{"compound": "Cs2Pt3Pb5", "space_group": "R-3m", "method": "DFT-PBE", "formation energy from the elements [eV atom⁻¹]": -0.16}
{"compound": "A-type NiSi2/Si (Ir first, doping 3 × 10²⁰ cm⁻³)", "method": "DFT-PBE", "work of separation per unit area [J/m^2]": 2.40}
{"compound": "Co2Ni3Zn4", "space_group": "P2/m", "method": "DFT-r2SCAN", "density [g/cm3]": 8.81, "decomposition energy ΔEd (compound minus competing phases) [meV/atom]": 69, "cohesive energy of the solid [eV atom⁻¹]": 3.37, "D(EF) [per eV per atom]": 0.50}
{"compound": "antifluorite Be2B", "system": "compare: mixture", "method": "BEEF-vdW against the same mixture", "E(compound) − E(competing-phase mixture) in BEEF-vdW [meV/atom]": 94}
{"compound": "SrCa3CdF10", "space_group": "Cm", "method": "TASK", "theoretical VBM–CBM gap [eV]": 8.16}
{"compound": "CsRh2Pb6", "space_group": "P4/mbm", "method": "DFT-PBE", "net magnetization [μB per atom]": 0.00}
{"compound": "rock-salt YbSe", "space_group": "Fm-3m", "method": "r2SCAN+rVV10", "formation energy from the elements [eV atom⁻¹]": -2.29, "measured": "formation enthalpy -443.9 kJ/mol (298 K)"}
{"compound": "GeS", "space_group": "P63mc", "method": "r2SCAN+D4", "formation energy from the elements [eV atom⁻¹]": -0.26, "measured": "GeS (Pnma): formation enthalpy -69 kJ/mol (298 K)"}
{"compound": "ThNBr", "space_group": "P4/nmm", "method": "r2SCAN+rVV10", "volume [Å^3/atom]": 21.2}
{"compound": "VNiPd6", "space_group": "Pm", "method": "DFT-r2SCAN", "density [g/cm3]": 10.81, "cohesive energy of the solid [eV atom⁻¹]": 4.36, "D(EF) [per eV per atom]": 0.788}
{"compound": "ThP", "space_group": "Fm-3m", "system": "(100) surface", "method": "DFT-r2SCAN", "work function [eV]": 2.93}
{"compound": "L12 CuAu3", "method": "DFT-PBE", "density [g/cm3]": 16.40, "decomposition energy ΔEd (compound minus competing phases) [meV/atom]": 3, "cohesive energy of the solid [eV atom⁻¹]": 3.19, "D(EF) [per eV per atom]": 0.29}
{"compound": "scheelite-type ErVO4", "method": "DFT-r2SCAN", "volume [Å^3/atom]": 11.5, "measured": "ErVO4 (I41/amd): volume 13.17 Å³/atom (diffraction)"}
{"compound": "CsRh4Pb4", "space_group": "I4/m", "method": "DFT-PBE", "net magnetization [μB per atom]": 0.00}
{"compound": "Ge_(1−x)Si_x (x = 30%) doped with 10^19.5 cm⁻³ Ga and grown at 900 °C", "method": "HSE (25% exact exchange in Si, 33% in Ge) defect energies with mass action", "log10 of the hole concentration in cm⁻³": 19.50, "chemical-potential supersaturation [eV]": -0.546}
{"compound": "TiNbPd8", "space_group": "R-3m", "method": "DFT-r2SCAN", "density [g/cm3]": 10.96, "decomposition energy ΔEd (compound minus competing phases) [meV/atom]": 22, "cohesive energy of the solid [eV atom⁻¹]": 4.85, "D(EF) [per eV per atom]": 0.46}
{"compound": "Ca-doped Al4Ga26In6N36", "method": "HSE06 multiphonon capture (equal parabolas, linear coupling) plus radiative capture", "base-10 logarithm of the hole capture coefficient [cm³/s]": -5.49}
{"compound": "TmNi2B2C", "space_group": "I4/mmm", "method": "DFT-r2SCAN", "volume [Å^3/atom]": 10.5}
{"compound": "NaSr4N2I3", "space_group": "R-3m", "method": "r2SCAN+rVV10", "theoretical smallest direct gap [eV]": 2.27}
{"compound": "Li3GaN2", "space_group": "Ia-3", "method": "DFT-HSE06", "theoretical VBM–CBM gap [eV]": 3.76, "measured": "band gap 4.15 eV (cubic)"}
{"compound": "NaLi3O2", "space_group": "P-4m2", "method": "DFT-r2SCAN", "formation energy from the elements [eV atom⁻¹]": -1.71}
{"compound": "ThCuAsO", "space_group": "P4/nmm", "method": "r2SCAN+rVV10", "density [g/cm3]": 9.77, "decomposition energy ΔEd (compound minus competing phases) [meV/atom]": -69, "cohesive energy of the solid [eV atom⁻¹]": 6.24, "D(EF) [per eV per atom]": 0.03}
{"compound": "Na2SnCl6", "space_group": "P312", "method": "DFT-r2SCAN", "volume [Å^3/atom]": 26.4}
{"compound": "900 °C-grown Ge with 10^19.85/cm³ Ga doping and 10^20.7/cm³ Sn co-doping", "method": "r2SCAN", "remark": "in holes, at the solubility limit", "log10 of the doping limit in cm⁻³": 20.95}